compound & space group & case & theory & remark & result & observed \\
\hline
MgCdZnO3 & P3m1 & +1.5% uniaxial strain along [1-100], other dimensions held & CHGNet 0.3.0 (machine-learned potential) & without LO-TO splitting & highest zone-center phonon 522 cm-1 & - \\
Ru₂RhNiAl₄ & R3̄m & -2% uniaxial strain along [0001] & PET-OMat-S (machine-learned potential) & - & volume 13.0 Å³/atom & - \\
boron nitride & F4̄3m & - & non-SCC DFTB+LJ (tight binding) & doubtful: it includes the strain energy of another functional's geometry & energy relative to the P63/mmc structure 394.3 meV/atom & - \\
ordered ReS₀.₅Te₁.₅ & P3̄m1 & - & rev-vdW-DF2 & - & density 9.617 g/cm³; mean distance to the nearest neighbour 2.614 Å; lattice constant a 3.409 Å; lattice constant c 27.02 Å; mean distance from the Re site to its 6 nearest neighbours 2.646 Å & - \\
germanium diiodide & - & free-standing 2D crystal & HSE06 hybrid DFT & - & calculated smallest direct gap 3.196 eV & - \\
WMoO6 & Amm2 & at 6 GPa & r2SCAN meta-GGA & doubtful & hole mass (harmonic mean over directions) 1.558 m_e & - \\
MgZn5O6 & P3m1 & - & PBE+D3 & doubtful: the differences between the cells may be largely numerical noise or rounding & hole mass (harmonic mean over directions) 0.672 m_e & - \\
copper indium telluride & R3̄m & - & DFT (PBEsol) & - & formation energy -0.12 eV/atom & CuInTe2 (I-42d): formation enthalpy -107.1 kJ/mol, or -0.2775 eV/atom \\
ordered Cd₀.₂Zn₀.₈S & P3m1 & - & Stillinger-Weber (force field) & - & volume 20.7 Å³/atom & - \\
Cu2ScGaO4 & P-3m1 & - & MACE-MPA-0 (machine-learned potential) & - & volume 12.4 Å³/atom & - \\
ordered WS₀.₇₅Se₀.₇₅Te₀.₅ & P3m1 & - & rev-vdW-DF2 & - & volume 20.7 Å³/atom & - \\
rutile (titanium dioxide) & - & -0.75% biaxial strain in the (001) plane & PBE0 & - & calculated band gap 4.02 eV & unstrained TiO2 (rutile, P42/mnm): band gap 3.0 eV (direct) \\
TiMoN₂ & P3̄m1 & on the lattice of HfMoN2 & DFT (PBE) & doubtful & density of states within about 0.2 eV of the Fermi level 0.345 states/eV per atom & - \\
PbTiO2Se & Pmm2 & - & SevenNet-0 (machine-learned potential) & - & volume 18.4 Å³/atom & - \\
ZrAl3-type Pd3Tl & I4/mmm & +1.5% biaxial strain in the (110) plane & MS2 & doubtful & density of states within about 0.2 eV of the Fermi level 0.389 states/eV per atom & - \\
spinel tricobalt tetroxide & - & - & SevenNet-l3i5 (machine-learned potential) & not the ground state & volume 9.7 Å³/atom & volume 9.43 Å³/atom (301 K, diffraction) \\
CdZnSSe & Pmm2 & - & DFT (PBEsol) & - & calculated smallest direct gap 0.907 eV & Cd0.5Zn0.5S0.5Se0.5 (wurtzite, P63mc): band gap 2.45 eV (film, 300 K, optical transmission) \\
1T-titanium disulfide & - & -1% biaxial strain in the (0001) plane & rev-vdW-DF2 & - & volume 18.4 Å³/atom & unstrained TiS2 (P-3m1): volume 19.14 Å³/atom (diffraction) \\
fluorite-type AuGa₂ & - & - & PBE+SOC & - & calculated band gap 0.00 eV & band gap 0 eV (CaF2 type, a metal, no gap) \\
WMoS4 & P-6m2 & +3% uniaxial strain along [11-20] & rev-vdW-DF2 & - & energy relative to the unstrained cell 9.812 meV/atom; uniaxial stress, positive in tension 5.806 GPa & - \\
SICl & R3̄ & - & DFT (PBEsol) & - & volume 35.7 Å³/atom & - \\
bismuth telluride & R3̄m & -0.8% biaxial strain in the (0001) plane & PBE+D3(BJ) & without LO-TO splitting & highest zone-center phonon 142 cm-1 & unstrained Bi2Te3 (R-3m): highest zone-centre phonon 134 cm⁻¹ (single crystal, 298 K, A1g Raman mode, bulk, Raman spectroscopy) \\
TiMo & Cmmm & -2.4% uniaxial strain along [010], other dimensions held & DFT (PBE) & - & density of states within about 0.2 eV of the Fermi level 1.245 states/eV per atom; mean Fermi velocity 4.372 10⁵ m/s; energy relative to the unstrained cell 8.365 meV/atom; uniaxial stress, positive in tension -6.230 GPa & - \\
TiTa₂NbN₄ & R3m & at 4 GPa & PET-MAD-S 1.6 (machine-learned potential) & - & volume 10.3 Å³/atom & - \\
La₃BiAl₂O₉ & P4/mmm & - & PET-OMat-S (machine-learned potential) & - & volume 13.4 Å³/atom & - \\
Y2GeSiO7 & Cm & - & DFT (PBE) & - & calculated smallest direct gap 4.403 eV & - \\
ordered Si₀.₅Ge₀.₅ & Pnma & +1% uniaxial strain along [010] & GFN1-xTB (tight binding) & - & energy relative to the unstrained cell 0.753 meV/atom; uniaxial stress, positive in tension 1.076 GPa & - \\
NaCl-type yttrium monosulfide & - & at 2 GPa & PET-OMat-S (machine-learned potential) & - & volume 20.7 Å³/atom & YS (Fm-3m) at ambient pressure: volume 20.65 Å³/atom (diffraction) \\
TaW₆ & I4/mmm & +1.5% biaxial strain in the (001) plane, other dimensions held & r2SCAN meta-GGA & doubtful & density of states within about 0.2 eV of the Fermi level 0.334 states/eV per atom & - \\
ordered Ga₀.₄Al₀.₆Sb₀.₄As₀.₆ & R3m & - & revPBE & - & volume 27.1 Å³/atom & - \\
ordered Sn₀.₅Ge₀.₅O₂ & Cmmm & - & rSCAN & - & volume 10.6 Å³/atom & - \\
GeSi₅ & Imm2 & +3% uniaxial strain along [001] & Tersoff (force field) & - & lowest optical phonon at the zone centre (negative if imaginary) 170.1 cm⁻¹ & - \\